Computed values

DFT (PBEsol) predicts that AlGaInSb3 [Imm2] has a volume per atom of 30.7 Å3/atom.
PBEsol+D3 gives CdIn2O6Sn [R-3] a volume per atom of 13.5 Å3/atom.
hybrid DFT (HSE06) gives Cd2Se3Zn [I212121] a volume per atom of 24.0 Å3/atom.
DFT (PBEsol) predicts that MgPt2In [I4/mmm] (+1.5% biaxial strain in the (001) plane) has a volume per atom of 16.5 Å3/atom.
MS-PBEl predicts that Al2Se5 [I4/m] has a volume per atom of 26.5 Å3/atom.
Experimentally, Te2Ti (P-3m1) has a volume of 26.76 Å³/atom (diffraction). rVV10 predicts that Te2Ti [R-3m] has a volume per atom of 28.8 Å3/atom.
PET-OMat-S (machine-learned potential) gives NiV2 [Fmmm] (biaxially strained by +2% in the (010) plane) a volume per atom of 12.6 Å3/atom.
In the lab, STi (R-3m) shows a volume of 14.86 Å³/atom (diffraction). BEEF-vdW predicts that STi [Cmcm] has a volume per atom of 14.9 Å3/atom.
When BaAl2O4 (P6322) is measured, the volume is 14.88 Å³/atom (diffraction). MACE-MPA-0 (machine-learned potential) gives BaAl2O4 [C2] a volume per atom of 15.5 Å3/atom.
GFN1-xTB (tight binding) gives Rh7V [Fm-3m] a volume per atom of 13.3 Å3/atom.
PET-MAD-S 1.6 (machine-learned potential) predicts that AgAl2Pt2Ru [P-4m2] has a volume per atom of 17.7 Å3/atom.
rVV10 predicts that Cu2O3Si [Cmc21] (biaxially strained by +0.8% in the (100) plane) has a volume per atom of 13.4 Å3/atom.
DFT (r2SCAN) gives CsN3 [P4/mmm] a volume per atom of 22.8 Å3/atom.
MACE-MPA-0 (machine-learned potential) gives AgAl4Cu [P4/mmm] a volume per atom of 17.6 Å3/atom.
DFT (LDA) gives Sc2TeSe3 [P1] (-1.5% biaxial strain in the (010) plane) a volume per atom of 23.6 Å3/atom.
DFT (LDA) gives As2Ti6Zn [P-62m] a volume per atom of 15.3 Å3/atom.
DFT (r2SCAN) predicts that AgCuIn2Se3S [P1] has a volume per atom of 25.3 Å3/atom.
In the lab, Sr2CuO3 (Immm) shows a volume of 14.54 Å³/atom (diffraction). DFT (r2SCAN) gives Sr2CuO3 [Immm] a volume per atom of 14.5 Å3/atom.
r2SCAN+rVV10 predicts that Mg3STe2 [Imm2] has a volume per atom of 29.3 Å3/atom.
hybrid DFT (HSE06) gives Ag2BeSe2SnTe2 [C2] a volume per atom of 27.4 Å3/atom.
In the lab, unstrained Se2Ta (P63/mmc) shows a volume of 21.75 Å³/atom (diffraction). rev-vdW-DF2 predicts that 1T-Se2Ta (-1% strain applied along the [1-100] axis) has a volume per atom of 22.1 Å3/atom.
DFT (r2SCAN) predicts that Ga5RhSc [P4/mmm] has a volume per atom of 16.8 Å3/atom.
hybrid DFT (HSE06) predicts that Cd2Mg2SSe2Te [P1] has a volume per atom of 28.2 Å3/atom.
DFT (PBEsol) predicts that CdCl6InRb [P312] has a volume per atom of 31.0 Å3/atom.